Calculated properties

K3NaMo2O8 (P-3m1) / r²SCAN (remark: without LO-TO splitting) / highest zone-center phonon 928 cm-1
Ti3InO (Cmcm) / r²SCAN (remark: without LO-TO splitting) / highest zone-center phonon 554 cm-1
C2H8Co2O8P2 (P2_1/c, No. 14) / r²SCAN+rVV10 (remark: without LO-TO splitting) / highest zone-center phonon 3593 cm-1
Ca2AlVO5 (Cm) / r²SCAN+U (remark: without LO-TO splitting) / highest zone-center phonon 806 cm-1
MgCrSi4O10 (P4/ncc) / r²SCAN+U (remark: has imaginary modes; without LO-TO splitting) / highest zone-center phonon 1292 cm-1
double perovskite BiNaCs2F6 / r²SCAN (remark: without LO-TO splitting) / highest zone-center phonon 452 cm-1
ZnMgS2 (I-42d, No. 122) / r²SCAN (remark: without LO-TO splitting) / highest zone-center phonon 356 cm-1
C2H3KS3 (P2_1/c, No. 14) / r²SCAN+rVV10 (remark: without LO-TO splitting) / highest zone-center phonon 3121 cm-1
Cu2KH3Se2O10 (C2/m, No. 12) / r²SCAN (remark: has imaginary modes; without LO-TO splitting) / highest zone-center phonon 3553 cm-1
phenacite-type trigermanium tetranitride / r²SCAN (remark: without LO-TO splitting) / highest zone-center phonon 916 cm-1 [experiment: Ge3N4 (Fd-3m): highest zone-centre phonon 854 cm⁻¹ (polycrystal, Raman)]
VSbO4 (P21/c) / r²SCAN (remark: without LO-TO splitting) / highest zone-center phonon 763 cm-1
YCuTe2 (P3m1) / r²SCAN+rVV10 (remark: without LO-TO splitting) / highest zone-center phonon 188 cm-1
TaNd3O7 (C222_1, No. 20) / r²SCAN (remark: without LO-TO splitting) / highest zone-center phonon 841 cm-1
Sr2Ba2P2O (I4/mmm, No. 139) / r²SCAN+rVV10 (remark: without LO-TO splitting) / highest zone-center phonon 351 cm-1
Mg2Rh5GaB2 (P4/mbm) / r²SCAN (remark: without LO-TO splitting) / highest zone-center phonon 542 cm-1
L12 trinickel aluminide / r²SCAN (remark: without LO-TO splitting) / highest zone-center phonon 345 cm-1